rhombohedral ordered KCl$_{0.5}$I$_{0.5}$ (11$\bar{2}$0) surface (R$\bar{3}$m), 11.4 Å thick layer by HSE06@PBE => calculated lowest direct bandgap 4.695 eV
zincblende gallium nitride (F$\bar{4}$3m) by GLLB-SC => calculated lowest direct bandgap 2.680 eV; vs measured: band gap = 3.3 eV (zincblende, 0 K)
WMoSe3Te (P2/m) by PBE => calculated lowest direct bandgap 0.995 eV
KSnAs (P63mc), (10-10) surface, 7.1 Å film by r²SCAN => calculated lowest direct bandgap 0.747 eV
chalcopyrite copper gallium diselenide by PBE+D3(BJ) => calculated lowest direct bandgap 0.299 eV; vs measured: band gap = 1.68 eV (bulk)
monoclinic WTeSe (C2/m), ultrathin sheet, 2-layer by LDA => calculated lowest direct bandgap 1.089 eV
orthorhombic HInO$_{2}$ (Pmn2$_{1}$) by HSE06@PBE => calculated lowest direct bandgap 3.578 eV; vs measured: optical gap = 3.7 eV (at an unstated temperature, by diffuse reflectance, on a powder)
rhombohedral PbMgSeTe (11$\bar{2}$0) surface (R3m), 6.4 Å thick layer by HSE06 => calculated lowest direct bandgap 1.295 eV
InBi (F-43m), (110) surface, 7.3 Å film by PBE (remark: doubtful: the gap is so narrow that the bands may be crossed or inverted) => calculated lowest direct bandgap 0.305 eV
cadmium selenide (CdSe), (10$\bar{1}$0) surface slab, thickness t ≈ 11 Å by PBE => calculated lowest direct bandgap 1.236 eV
monoclinic InGaSSe (Cm) by HSE06@PBE => calculated lowest direct bandgap 1.410 eV
orthorhombic ordered Mg$_{0.25}$Zn$_{0.75}$S (100) surface (Pmn2$_{1}$), 9.6 Å thick layer by HSE06@PBE => calculated lowest direct bandgap 3.943 eV; vs measured: Mg0.25Zn0.75S (alloy, P63mc): band gap = 3.95 eV (film, 300 K, optical transmission)
B2NP (P3m1), (11-20) surface, 5.8 Å film by PBEsol => calculated lowest direct bandgap 1.032 eV
trigonal MgCd$_{2}$Cl$_{6}$ (P$\bar{3}$1m) by WC+SOC => calculated lowest direct bandgap 3.775 eV
trigonal bismuth telluroiodide (BiTeI) (P3m1), ultrathin sheet, 3-layer by HSEsol => calculated lowest direct bandgap 1.372 eV; vs measured: bulk BiTeI (P-3m1): band gap = 0.38 eV
hexagonal lead bromide (PbBr$_{2}$) (P6$_{3}$mc) by rVV10 => calculated lowest direct bandgap 2.241 eV; vs measured: PbBr2 (Pnma): optical gap = 3.97 eV (8 K, polarized reflectance)